| Formula | Symmetry | Functional | Remark | Result | experiment |
|---|---|---|---|---|---|
| HoN | #225 | B3LYP | - | atomic volume 15 Å3/atom | volume = 14.47 Å³/atom (diffraction) |
| PbF2 | Fm-3m | PBE0 | - | atomic volume 18 Å3/atom | volume = 18.02 Å³/atom (diffraction) |
| half-Heusler TiNiSn | #216 | RPBE | - | longitudinal velocity of sound 5.40 km/s; transverse speed of sound 3.06 km/s; characteristic Debye temperature Θ 386 K | Debye temperature = 417 K (calorimetric, low-temperature specific heat) |
| kagome FeGe | - | r2SCAN0 | - | magnetic moment 1.4 μB/atom | FeGe (B20, P213): saturation moment per atom = 0.5 μB (bulk, field-saturated helimagnet) |
| EuF2 | Fm-3m | rev-vdW-DF2 | - | ν<sub>TO</sub>(Γ) 173 cm-1 | zone-centre TO phonon = 194 cm⁻¹ (fluorite, infrared-active F1u mode) |
| cubic GeTe | #225 | HSE06 | - | ion-clamped dielectric constant 65.3 | GeTe (R3m): electronic permittivity = 36 (295 K) |
| Mg<sub>3</sub>Al<sub>2</sub>Si<sub>3</sub>O<sub>12</sub> garnet | - | vdW-DF3-opt2 | - | K<sub>0</sub> 165 GPa | bulk modulus = 175 GPa (garnet, 298 K, adiabatic) |
| C1b MnNiSb | - | LDA | - | theoretical electronic band gap 0.0 eV | band gap = 0 eV (C1_b half-Heusler, metallic, no gap) |
| B1 SrTe | - | r2SCANh | - | atomic volume 38 Å3/atom | - |
| cubic perovskite CaZrO<sub>3</sub> | - | vdW-DF3-opt2 | - | formation energy -3.3 eV per atom | CaZrO3 (Pnma): formation enthalpy = -1776 kJ/mol (powder, 298.15 K, hydrofluoric acid solution calorimetry) |
| cubic perovskite TlMnCl3 | Pm-3m | r2SCAN0 | - | atomic volume 25 Å3/atom | - |
| antifluorite Mg<sub>2</sub>Sn | - | r²SCAN | of the electrons alone, at long wavelengths | index of refraction 3.90; birefringence magnitude 0.000 | refractive index = 4.2 (at 550 nm, approximate value) |
| rock-salt KBr | #225 | HSEsol | - | ion-clamped dielectric constant 2.47 | electronic permittivity = 2.33 (rock-salt, square of optical refractive index) |
| zircon-type HoVO<sub>4</sub> | - | BEEF-vdW | - | atomic volume 14 Å3/atom | volume = 12.98 Å³/atom (diffraction) |
| BiPS4 | Ibca | PBE+D3 | - | formation energy -0.3 eV per atom | - |
| ThO<sub>2</sub> | #225 | vdW-DF-cx | - | atomic volume 14 Å3/atom | volume = 14.57 Å³/atom (diffraction) |